Ca3Ga2Ge3O12 (Ia-3d): theory against experiment

Shear modulus: calculated: DFT-r2SCAN 81 GPa; DFT-PBEsol 75 GPa | experiment: 71 GPa (garnet, single crystal, average from measured elastic constants, Brillouin scattering)
Debye temperature: calculated: DFT-r2SCAN 602 K | experiment: 565 K (garnet, single crystal, from elastic constants, from measured elastic constants, Brillouin scattering)
Bulk modulus: calculated: DFT-r2SCAN 148 GPa; DFT-PBEsol 140 GPa | experiment: 165 GPa (garnet, single crystal, from measured elastic constants, Brillouin scattering)
Poisson's ratio: calculated: DFT-r2SCAN 0.27 | experiment: 0.31 (garnet, single crystal, average from measured elastic constants, Brillouin scattering)
Volume: calculated: r²SCANh 11.41 Å³/atom; DFT-PBEsol 11.49 Å³/atom; DFT-r2SCAN 11.5 Å³/atom | experiment: 11.51 Å³/atom (300 K, diffraction)
Young's modulus: calculated: DFT-r2SCAN 206 GPa; DFT-PBEsol 191 GPa | experiment: 186 GPa (garnet, single crystal, average from measured elastic constants, Brillouin scattering)